| Crystal | Space group | System | expt. | Method | Result |
|---|---|---|---|---|---|
| PbICl | Pnma | - | - | HSE06 | calculated minimum direct energy gap 3.59 eV |
| Hf2TaB6 | P6/mmm | - | - | PBE | formation enthalpy -0.90 eV/atom |
| RbSbF6 | Fm-3m | - | - | r2SCAN | volumetric mass density 2.58 g/cm3; ΔE vs. competing phases 32 meV atom⁻¹; cohesive energy (E_coh) 3.83 eV/atom |
| TiIrSn | F-43m | no spin | - | r2SCAN | volumetric mass density 10.16 g/cm3; cohesive energy (E_coh) 5.68 eV/atom; DOS at E_F 1.66 per eV per atom |
| hexagonal sodium niobium selenide NaNbSe₂ | P6̄m2 | - | NaNbSe2 (P63/mmc): volume = 20.10 Å³/atom (diffraction) | r2SCAN | volume 20.6 Å³/atom |
| tetragonal lithium zinc oxide Li₂ZnO₂ | I4̄ | - | - | HSE06 | total magnetic moment per atom 0.00 μ_B/atom |
| hexagonal ordered Ba₀.₅Ca₀.₅Cu₄ | P6/mmm | - | - | r2SCAN | total magnetic moment per atom 0.00 μ_B/atom |
| cubic intermetallic ScMnBe₄ | F4̄3m | pair: Mn Sc | - | a learned potential | minimum ΔE_swap for one atom pair (MLIP energies and geometries, no DFT relaxation) 1.41 eV; ΔE of the lowest-energy other atomic arrangement vs. the reference crystal by machine-learning force field (minimal cells, or any cell if clearly more stable than the reference, MLFF-relaxed and not DFT-relaxed) 55 meV atom⁻¹ |
| tetragonal Sr₂Fe₂OS₂F₂ | I4/mmm | - | - | r2SCAN | calculated minimum direct energy gap 0.69 eV |
| rhombohedral aluminum titanium nitride AlTiN₂ | R3̄m | - | - | PBE | volume 9.1 Å³/atom |
| Ac3Pt4Si | P-6 | - | - | r2SCAN | calculated band gap E_g 0.00 eV |
| monoclinic copper indium molybdenum oxide CuInMo₂O₈ | C2/m | - | CuInMo2O8 (C2/c): volume = 11.46 Å³/atom (diffraction) | r2SCAN | volume 15.8 Å³/atom |